DFT results

NaBaLaWO6 in F-43m was studied in PBEsol, where its calculated band gap equals 2.5 eV.
Within GAM, Rb4SSe in P4/mmm (-0.5% biaxial strain in the (001) plane) (remark: without LO-TO splitting) is found to have a highest zone-center phonon of 152 cm-1.
Within PBEsol, H₄PdSr in Immm ([001], [100] shear strain component = +1.5%) is found to have a static dielectric constant of 12.
Al₂CuRu₃ in P4/mmm was studied in PBEsol, where its formation energy equals -0.2 eV/atom.
Within PET-OMat-S (machine-learned potential), CaCrMnP₂ in I4̄m2 (+1.5% equibiaxial strain in (100)) is found to have a volume of 16 Å³/atom.
Within HSE06, AgBr3 in R-3m is found to have a calculated smallest direct gap of 1.546 eV.
ordered CuGa₀.₂₅Al₀.₇₅ in P4/mmm was studied in PBEsol, where its lowest optical phonon at the zone centre (negative if imaginary) equals -95.30 cm⁻¹.
Ag₂H₆IrNa in Fm3̄m was studied in r2SCAN, where its volume equals 10 Å³/atom.
full-Heusler Co₂FeGa was studied in optB86b-vdW, where its volume equals 11 Å³/atom. In the lab, Co2FeGa (Fm-3m) shows a volume of 11.80 Å³/atom (diffraction).
Within r2SCAN, AsO₅Ta in P4/nmm (-3.6% axial strain along [110] at fixed cross-section) (remark: doubtful: two programs disagree under PBEsol) is found to have a longest distance from O to its first shell of neighbours of 2.134 Å.
Cd₄MgSe₂Te₃ in R3m was studied in r2SCAN, where its volume equals 32 Å³/atom.
Within PET-OMat-S (machine-learned potential), AlAs₂B₂P in Imm2 (under uniaxial strain of -2% in the [010] direction) is found to have a volume of 16 Å³/atom.